Computed values

Crystal, Symmetry, System, Functional, Remark, Result, measured
RbO, P63/mmc, -, PBEsol, doubtful, directional harmonic mean hole mass ⟨1/mh*⟩⁻¹ 2.128 m_e, -
fluorite calcium fluoride, -, "(111)-plane biaxial strain: +2%, cell clamped out of plane", PBEsol, -, directional harmonic mean hole mass ⟨1/mh*⟩⁻¹ 1.973 m_e; ΔE vs. the undeformed cell 4.942 meV per atom; mean biaxial stress (tension positive) 3.549 GPa, -
ZnCa2N2, I4/mmm, "(001) biaxial strain, ε = +1.6%", PBEsol, -, directional harmonic mean hole mass ⟨1/mh*⟩⁻¹ 0.765 m_e; ΔE vs. the undeformed cell 4.035 meV per atom; mean biaxial stress (tension positive) 2.618 GPa, -
Zn2MgSe2Te, P3m1, -, mBJ, -, directional harmonic mean hole mass ⟨1/mh*⟩⁻¹ 0.380 m_e, -
MgGeO2, R-3m, -, PBEsol, -, directional harmonic mean hole mass ⟨1/mh*⟩⁻¹ 0.489 m_e; G_VRH 63.78 GPa; Young's modulus (Voigt–Reuss–Hill average) 165.8 GPa; c11 215.4 GPa; c12 78.63 GPa, -
zincite (zinc(II) oxide), -, P = 7.5 GPa, PBEsol, -, directional harmonic mean hole mass ⟨1/mh*⟩⁻¹ 0.423 m_e, "ZnO (wurtzite, P63mc) at ambient pressure: hole mass 0.59 m_e (single value)"
GaAl3N4, P3m1, -, mBJ, -, directional harmonic mean hole mass ⟨1/mh*⟩⁻¹ 0.801 m_e, -
GaInBP3, P3m1, -, PBE, doubtful: the gap is so narrow that the bands may be inverted, directional harmonic mean hole mass ⟨1/mh*⟩⁻¹ 0.209 m_e, -
InAl2BN4, P-42m, -, PBEsol, -, directional harmonic mean hole mass ⟨1/mh*⟩⁻¹ 0.519 m_e; G_VRH 117.5 GPa; Young's modulus (Voigt–Reuss–Hill average) 297.0 GPa; c11 318.2 GPa; c12 162.8 GPa, -
ordered Cd0.5Zn0.5S, P-4m2, using the CdZnSe2 cell parameters, PBE, -, directional harmonic mean hole mass ⟨1/mh*⟩⁻¹ 0.303 m_e, -
In2ScAlN4, I-4m2, -, TPSS, -, directional harmonic mean hole mass ⟨1/mh*⟩⁻¹ 0.828 m_e, -
LaPS4, I-4, -, r2SCAN, -, directional harmonic mean hole mass ⟨1/mh*⟩⁻¹ 0.873 m_e, -
B3 beryllium telluride, -, under uniaxial strain of -1% in the [111] direction, PBE+D3(BJ), -, directional harmonic mean hole mass ⟨1/mh*⟩⁻¹ 0.268 m_e, -
wurtzite cadmium(II) sulfide, -, P = 2 GPa, TASK, -, directional harmonic mean hole mass ⟨1/mh*⟩⁻¹ 0.475 m_e, CdS (P63mc) at ambient pressure: hole mass 0.8 m_e (density-of-states)
CdCl2-type CdBr2, R-3m, +3% uniaxial strain along [11-20], PBE+D3(BJ), doubtful, directional harmonic mean hole mass ⟨1/mh*⟩⁻¹ 1.271 m_e, -
rutile germanium oxide, P4_2/mnm, -, PBEsol, -, directional harmonic mean hole mass ⟨1/mh*⟩⁻¹ 1.262 m_e; G_VRH 133.4 GPa; Young's modulus (Voigt–Reuss–Hill average) 335.4 GPa; c11 296.0 GPa; c12 172.1 GPa, "shear modulus 150.8 GPa (rutile structure, 298 K, isotropic average), Young's modulus 378 GPa (tetragonal, isotropic average), C11 337.2 GPa (single crystal, ultrasonics), C12 188.2 GPa (single crystal, ultrasonics)"
rock-salt barium sulphide, Fm-3m, -, PBE, -, directional harmonic mean hole mass ⟨1/mh*⟩⁻¹ 0.535 m_e, -
zinc-blende ZnS, F-43m, "+3% biaxial strain in the (001) plane, other dimensions held", r2SCAN, -, directional harmonic mean hole mass ⟨1/mh*⟩⁻¹ 0.394 m_e; ΔE vs. the undeformed cell 17.46 meV per atom; mean biaxial stress (tension positive) 4.522 GPa, "unstrained ZnS (zincblende, F-43m): hole mass 0.59 m_e (300 K)"
ordered Sc0.5Al0.5N, R-3m, -, GLLB-SC, -, directional harmonic mean hole mass ⟨1/mh*⟩⁻¹ 0.561 m_e, -
chalcopyrite ZnGeP2, I-42d, -, PBE, -, directional harmonic mean hole mass ⟨1/mh*⟩⁻¹ 0.191 m_e, hole mass 0.5 m_e (chalcopyrite)
tetragonal SiS2, I-42d, -, AM05, -, directional harmonic mean hole mass ⟨1/mh*⟩⁻¹ 1.022 m_e, -
zinc-blende aluminium phosphide, -, P = 4 GPa, rSCAN, -, directional harmonic mean hole mass ⟨1/mh*⟩⁻¹ 0.370 m_e, -
calcium cyanamide (CaCN2), R-3m, "(0001) biaxial strain, ε = +1.6%", r2SCAN, -, directional harmonic mean hole mass ⟨1/mh*⟩⁻¹ 0.885 m_e; ΔE vs. the undeformed cell 2.158 meV per atom; mean biaxial stress (tension positive) 1.732 GPa, -
CdPbS2, P-4m2, -, r2SCAN, -, directional harmonic mean hole mass ⟨1/mh*⟩⁻¹ 0.809 m_e, -